First-principles data

hexagonal BN, -0.8% uniaxial strain along [0001] by PBE0@PBE => calculated smallest direct gap 5.479 eV [experiment: BN (hexagonal (h-BN), P63/mmc): smallest direct gap 6.45 eV (film, doped, 300 K, photocurrent excitation spectroscopy)]
CuAu-ordered Ga2AsSb (P-4m2) by DFT-PBE => volume 27 Å³/atom
rock-salt LiI, -3% biaxial strain in the (001) plane by DFT (LDA) (remark: without LO-TO splitting) => highest zone-center phonon 232 cm-1 [experiment: LiI (Fm-3m): highest zone-centre phonon 144 cm⁻¹ (film, far-infrared transmission)]
Cu₂GaAlTe₄ (I4̄, tetragonal), +0.5% biaxial strain in the (001) plane by DFT-PBEsol => volume 27 Å³/atom
CaCdCl4, sheet, -3% uniaxial strain in its plane, at right angles to a shortest lattice vector by DFT-PBE => transverse strain in the plane 0.882 %
TiMoCo (Ima2) by DFT (LDA) => volume 13 Å³/atom
TlAlPAs (P3m1, trigonal), on the lattice of InAlPAs by PET-MAD-S 1.6+D3(BJ) (machine-learned potential) => shear modulus (Hill average) 27.81 GPa, Young's modulus (Hill average) 74.30 GPa, elastic constant C11 113.4 GPa, elastic constant C12 60.90 GPa, elastic constant C13 45.46 GPa, elastic constant C33 148.7 GPa
Ga₂AlAs₃ (I4̄m2, tetragonal), +3% biaxial strain in the (001) plane by GFN1-xTB (tight binding) => volume 24 Å³/atom
PbSi₄C₅ (R3m, rhombohedral) by DFT-PBE => volume 12 Å³/atom
diamond (C), +3% biaxial strain in the (001) plane, other dimensions held by DFT-HSE06 => calculated smallest direct gap 6.317 eV [experiment: unstrained C (diamond, Fd-3m): smallest direct gap 7.3 eV (Γ25'v to Γ15c)]
Cd₂SnGeO₆ (R3, rhombohedral) by SevenNet-l3i5 (machine-learned potential) => elastic constant C44 68.03 GPa, Poisson's ratio (Hill average) 0.300, longitudinal speed of sound in a polycrystal 5.855 km/s, transverse speed of sound in a polycrystal 3.132 km/s, elastic Debye temperature 456.3 K
rock-salt LaSb (Fm-3m) by DFT-PBE => density of states within about 0.2 eV of the Fermi level 0.135 states/eV per atom
CsPbI3 (P4/mbm) by DFT-PBE => calculated band gap 1.6 eV
TlGaSeTe (P6̄m2, hexagonal), +3% biaxial strain in the (0001) plane, other dimensions held by PBE+D3(BJ) => mean distance to the nearest neighbour 2.681 Å, shortest distance from Tl to its first shell of neighbours 2.759 Å, longest distance from Tl to its first shell of neighbours 2.887 Å
ZrSiCSn (Pmn21), on the lattice of GeSiCSn by DFT-PBEsol => calculated band gap 0.0 eV
MnPdNiGe (F-43m) by revPBE => magnetic moment 1.0 μB/atom
AgBGe (P6₃/mmc, hexagonal) by rev-vdW-DF2 => density of states within about 0.2 eV of the Fermi level 0.154 states/eV per atom
S (P3₂21, trigonal) by DFT-r2SCAN (remark: doubtful: it relaxed to a cell whose proportions differ from the given one's by over 8%) => lowest optical phonon at the zone centre (negative if imaginary) 92.69 cm⁻¹
Si5C3Ge2 (Imm2), at 3 GPa by PET-MAD-S 1.6 (machine-learned potential) => volume 14 Å³/atom
GeSiO₄ (Cmmm, orthorhombic), +1.5% uniaxial strain along [100], other dimensions held by GW (G₀W₀@PBE) => calculated smallest direct gap 5.339 eV
Sn₂SiGe₃ (Cm, monoclinic), +1.5% uniaxial strain along [010] by DFT-r2SCAN => volume 26 Å³/atom
Zr₂TiMoSe₈ (P2/m, monoclinic), -4.5% uniaxial strain along [010] by DFT (LDA) (remark: doubtful: the average over energy may be far from the value at the Fermi level itself, and can even change the other way) => density of states within about 0.4 eV of the Fermi level 0.476 states/eV per atom
Gd₂O₃ (P3̄m1, trigonal), on the lattice of Y2O3 by PBE0 => magnetic moment 2.8 μB/atom
Sn₂PbSi (P4̄m2, tetragonal) by PET-MAD-S 1.6 (machine-learned potential) (remark: without LO-TO splitting) => highest zone-center phonon 307 cm-1
L10 NiCu (P4/mmm, tetragonal) by DFT-PBE => mean Fermi velocity 3.068 10⁵ m/s
GeSi2 (Cm) by PET-MAD-S 1.6 (machine-learned potential) => bulk modulus 82 GPa
beta-tin Si (I4₁/amd, tetragonal) by DFT-PBE => bulk modulus 108 GPa [experiment: Si (Fd-3m): bulk modulus 99 GPa (experimental reference value)]
Zr₂Pt₃S₂Se₈ (P3̄m1, trigonal), +1.2% uniaxial strain along [11-20] by PBE+D3(BJ) => volume 22 Å³/atom
Sb₂S₃, 2D sheet, -0.8% uniaxial strain along a shortest lattice vector by SCAN => electron affinity 5.2 eV
SnGeSeTe, sheet, +1.6% uniaxial strain in its plane, at right angles to a shortest lattice vector, other dimensions held by DFT-PBE (remark: doubtful) => ionization potential 4.0 eV
GeSi₃C₃Sn (R3m, rhombohedral), +0.5% uniaxial strain along [1-100] by PET-OMAD-S (machine-learned potential) => volume 14 Å³/atom
Nb₂Se₃Te, 2D sheet by rev-vdW-DF2 => density of states within about 0.2 eV of the Fermi level 0.893 states/eV per atom